Simulation summary

DFT-PBEsol gives hexagonal ClHOSr (space group P63mc, No. 186) ((11-20)-plane biaxial strain: +2.25%) a volume of 18.6 Å³ per atom.
When unstrained TaB2 (P6/mmm) is measured, the volume is 8.90 Å³/atom (diffraction). DFT-r2SCAN predicts that AlB2-type tantalum diboride (space group P6/mmm, No. 191) (uniaxial strain ε = +2.4% along [11-20]) has a volume of 9.2 Å³ per atom.
DFT-r2SCAN gives trigonal Al6OsReU4 (space group P-3m1, No. 164) (uniaxial strain ε = +4.5% along [0001]) (remark: doubtful) a volume of 19.2 Å³ per atom.
rMS-RPBEl predicts that ScRuSn5 (space group P4/mmm) has a volume of 22.9 Å³ per atom.
In the lab, AuSn4 (Aea2) shows a volume of 24.84 Å³/atom (diffraction). optB88-vdW predicts that η-AuSn4 (space group Ccce, No. 68) has a volume of 27.8 Å³ per atom.
PET-OMat-S (machine-learned potential) predicts that cubic CrFe4V (space group F-43m, No. 216) has a volume of 11.7 Å³ per atom.
DFT-PBEsol predicts that tetragonal Cu3FeS4 (space group I-42m, No. 121) has a volume of 16.8 Å³ per atom.
DFT-HSE06 predicts that Cu2CdHfSe4 (space group I-42m) (+0.5% uniaxial strain along [001]) has a volume of 24.8 Å³ per atom.
DFT-HSE06 gives orthorhombic BiSc5Te4 (space group Immm, No. 71) a volume of 25.4 Å³ per atom.
In experiments on Ni2CuSn (Fm-3m), the volume is 13.05 Å³/atom (diffraction). PET-OMat-S (machine-learned potential) gives Ni2CuSn (space group P4/mmm) a volume of 13.3 Å³ per atom.
Measurements on BiPd (P63/mmc) find a volume of 22.04 Å³/atom (diffraction). rev-vdW-DF2 gives orthorhombic BiPd (space group Pmma, No. 51) a volume of 22.8 Å³ per atom.
In experiments on V2O3 (R-3c) at ambient pressure, the volume is 9.91 Å³/atom (diffraction). DFT-PBEsol predicts that corundum-type vanadium sesquioxide (space group R-3c, No. 167) (at 6 GPa) (remark: doubtful) has a volume of 9.2 Å³ per atom.